DFT-r2SCAN predicts that LaMnFePb2 [I-4m2, no. 119] (remark: not the ground state; without LO-TO splitting) has a top zone-centre optical mode of 178 cm-1.
r2SCAN+D3(BJ) gives LaInO3 [P63/mmc] a mean atomic volume of 15.6 A^3/atom. Measurements on LaInO3 (Pnma) find a volume of 13.97 Å³/atom (295 K, diffraction).
DFT-PBEsol gives Ag3Ga [Pm-3m, no. 221] (+1.6% biaxial strain in the (111) plane) a softest optical mode frequency at q = 0 (negative if unstable) of 82.52 cm-1.
DSH predicts that Rb2HOBr [P2_1/m, no. 11] (+0.5% uniaxial strain along [001]) has a calculated VBM–CBM gap of 7.55 eV.
DFT-PBEsol predicts that Zr2MoPd [P4/mmm, no. 123] (on the lattice of Ti2MoPd) has a softest optical mode frequency at q = 0 (negative if unstable) of 134.9 cm-1.
PET-OMat-S (machine-learned potential) predicts that SrAuZn2Ge [I4mm, no. 107] (remark: without LO-TO splitting) has a top zone-centre optical mode of 176 cm-1.
DFT-PBEsol predicts that silver gallium telluride (AgGaTe2) [R3m, no. 160] has a mean atomic volume of 30.4 A^3/atom. When AgGaTe2 (I-42d) is measured, the volume is 29.51 Å³/atom (diffraction).
PBEsol+D3(BJ) gives potassium dichloroargentate (KAgCl2) [R-3m, no. 166] (on the lattice of KAuCl2) (remark: doubtful: it relaxed to a cell whose proportions differ from the given one's by over 8%) a calculated VBM–CBM gap of 3.71 eV.
DFT (LDA) predicts that BaZnGe [P4/nmm, no. 129] has a N(E) within ~0.4 eV of E_F of 0.207 states/eV per atom.
DFT-PBEsol gives HgZn5Se6 [P3m1, no. 156] a mean atomic volume of 23.4 A^3/atom.
vdW-DF3-opt1 gives SrAg2Se2 [P-3m1, no. 164] a heat of formation of -0.90 eV per atom.
DFT-PBEsol predicts that VCo2Zn [Fm-3m] has a heat of formation of -0.18 eV per atom.
GFN1-xTB (tight binding) predicts that SiGe [Fmmm] has a mean atomic volume of 24.2 A^3/atom.
MACE-MPA-0 (machine-learned potential) gives Ba2Pb2As2O [I4/mmm, no. 139] an elastic stiffness constant C44 of 17.07 GPa, a VRH Poisson's ratio of 0.275, an isotropic aggregate V_P of 3.142 km s⁻¹, an aggregate shear-wave velocity V_S of 1.750 km s⁻¹ and a Debye temperature from elastic constants of 187.2 K.
DFT-PBEsol predicts that Ti3WRu4 [P4/mmm, no. 123] has a calculated VBM–CBM gap of 0.00 eV.
DFT-HSE06 gives PbZn3Se2Te2 [Cm, no. 8] a heat of formation of -0.57 eV per atom.